First-principles data

[DFT-PBEsol] monoclinic Te2GeO6 (P2_1/c, monoclinic): a = 5.246 angstrom, b-axis length = 6.888 angstrom, lattice constant c = 8.932 angstrom
[PBEsol+D3(BJ)] In3GaN4 (Cm), (010) surface, 7.0 Å film (remark: doubtful: it includes the strain energy of another functional's geometry): E_surf = 1.71 J m-2
[DFT (LDA)] Cd3AgHg11Te15 (C2): calculated electronic gap between occupied and empty levels = 0.000 eV
[WC] InBiSe3, Ga_In center in a sheet, under -0.8% of biaxial strain in its plane, 1 in 7: calculated max. energy gap near E_F = 0.997 eV, calculated electronic gap between occupied and empty levels = 0.997 eV
[HSEsol] monoclinic Zn2Ge2As3P (C2, monoclinic) (remark: doubtful: it includes the strain energy of another functional's geometry): mixing enthalpy with respect to I-42d ZnGeP2 and I-42d ZnGeAs2 = 2.808 meV/atom
[DFT (LDA)] MgZnSSe (P3m1), (11-20) surface, 8.1 Å film (remark: doubtful: it includes the strain energy of another functional's geometry): E_surf = 0.45 J m-2
[PET-OMAD-S+D3(BJ) (machine-learned potential)] CdZnCl2Br2 (Cm): frequency of the lowest Γ-point optical mode (negative values denote imaginary frequencies) = 55.52 cm⁻¹
[DFT-PBEsol] Mg2Si (Fm-3m), (110) surface, 11.2 Å film (remark: doubtful: it includes the strain energy of another functional's geometry): E_surf = 0.90 J m-2
[DFT-PBE] Ta, (001)-oriented film, about 10 Å thick, with Au for the outermost Ta: N(E) within ~0.2 eV of E_F = 0.939 states/eV per atom
[DFT (LDA)] SnGeSb2Te5 (Cm), (010) surface, 9.3 Å film (remark: doubtful: it includes the strain energy of another functional's geometry): E_surf = 0.36 J m-2
[r²SCAN+D3(BJ)] monoclinic MoW2S4Se2 (Cm, monoclinic), 2D form, 2 layers: calculated minimum direct energy gap = 1.738 eV
[DFT-PBEsol] Ni4AuCuSn2 (R-3m), Al substituting for Ni (next to 3 Au, 1 Cu, 6 Ni and 4 Sn), 1 in 16: substitution energy = 0.23 eV
[DFT-PBE] NbSi2 (P3112): N(E) within ~0.4 eV of E_F = 0.325 states/eV per atom
[DFT-PBEsol] trigonal VSiC2 (P3m1, trigonal), v_Si⁰ center (site 2 of 2), 32-atom cell (remark: doubtful: the average over energy may be far from the value at the Fermi level itself, and can even change the other way): N(E) within ~0.4 eV of E_F = 0.465 states/eV per atom
[DFT-PBEsol] GaS, V_S⁰ center in a sheet, 36-atom cell: E_vac − E_VBM = 5.87 eV
[DFT-PBEsol] monoclinic AlGaHgTe4 (C2, monoclinic): volume = 31.5 Å3/atom
[DFT (LDA)] zinc-blende AlP (F-43m), neutral Al vacancy, 54-atom cell (remark: doubtful: the moment doesn't fit the electron count, so bands are partly filled on this k-mesh): calculated max. energy gap near E_F = 1.049 eV, calculated electronic gap between occupied and empty levels = 0.000 eV; vs lab value: undoped AlP (zincblende, F-43m): band gap 2.45 eV (298 K, indirect)
[DFT-PBE] cubic Al2PdAg (Fm-3m, cubic), V_Ag⁰ center, 32-atom cell: N(E) within ~0.4 eV of E_F = 0.225 states/eV per atom
[DFT-HSE06] NaCl-type SnSe, (001) face, 9.0 Å film: E_vac − E_VBM = 4.30 eV; vs lab value: SnSe (orthorhombic (GeS-type, Pnma)): ionisation energy 4.92 eV ((100) face, XPS secondary cut-off)
[DFT-PBE] InAgRb2Cl6 double perovskite (Fm-3m, cubic): calculated electronic band gap = 0.88 eV
[RPBE] tetragonal HfTiSrBaO6 (I-4, tetragonal) (remark: doubtful): m_e* = 0.74 m_e
[DFT-PBE] orthorhombic ScYbSi2 (Amm2, orthorhombic), under +0.75% of biaxial strain in the (100) plane (on the ordered crystal's own axes): b-axis length = 4.245 angstrom, lattice constant c = 10.46 angstrom
[PW91] fluorite-type PtAl2 (Fm-3m), (111) surface, 3.4 Å film (remark: doubtful: it includes the strain energy of another functional's geometry): E_surf = 1.10 J m-2
[DFT-r2SCAN] monoclinic ordered AlP0.25As0.75 (Cm, monoclinic): a = 14.75 angstrom, b-axis length = 3.969 angstrom, lattice constant c = 6.872 angstrom, theoretical density = 3.393 g/cm3, average nearest-neighbour interatomic distance = 2.416 angstrom, β (conventional cell) = 117.8 degrees
[DFT (LDA)] monoclinic ordered Ga0.25Al0.75N (Cm, monoclinic), (010) face, 4.7 Å film: calculated electronic band gap = 1.82 eV; vs lab value: Ga0.25Al0.75N (alloy, wurtzite, P63mc): band gap 5.25 eV (film, 300 K, deep-UV photoluminescence)
[DFT-PBEsol] orthorhombic Zn2CdPdSc2 (Amm2, orthorhombic) (remark: doubtful: the average over energy may be far from the value at the Fermi level itself, and can even change the other way): N(E) within ~0.4 eV of E_F = 0.807 states/eV per atom
[DFT-PBEsol] B1 ScN, (110) face, 12.7 Å film: E_vac − E_VBM = 3.30 eV
[DFT-PBEsol] tetragonal SrC2 (I4/mmm, tetragonal), (110) face, 5.8 Å film: calculated electronic band gap = 1.86 eV
[EAM (force field)] Co3NiAg4Cu8 (P3m1): second-order elastic constant C44 = 28.25 GPa, max. Γ phonon freq. (computed cell) = 259.4 cm⁻¹, mixing enthalpy with respect to P3m1 CoAgCu2 and P3m1 NiAgCu2 = 0.153 meV/atom, Voigt-Reuss-Hill Poisson ratio ν_VRH = 0.382, longitudinal sound velocity v_l (polycrystalline) = 4.303 km s⁻¹, transverse acoustic velocity v_T in polycrystalline form = 1.880 km s⁻¹
[MACE-MPA-0 (machine-learned potential)] Sc2InGaN4 (I4/mmm): K_0 = 184 GPa
[DFT (LDA)] trigonal In3P2Sb (P3m1, trigonal), under +2% of biaxial strain in the (0001) plane ({111} on the underlying cubic axes): calculated electronic gap between occupied and empty levels = 0.000 eV
[DFT-PBE] tetragonal TiSiO4 (I-4m2, tetragonal), Ti_i⁰ center, under -1.5% of biaxial strain in the (001) plane (on the ordered crystal's own axes), 24-atom cell (remark: doubtful): highest spin moment of any atom = 1.261 μB